PbSb₂O₆ [P3̄1m, No. 162], 6 GPa; SevenNet-l3i5 (machine-learned potential); volume: 14.3 Å³ per atom [expt.: PbSb2O6 (P-31m) at ambient pressure: volume = 14.49 Å³/atom (diffraction)]
Ga2TeSe [P-6m2], -2% biaxial strain in the (0001) plane; PBE+D3(BJ); volume: 26.5 Å³ per atom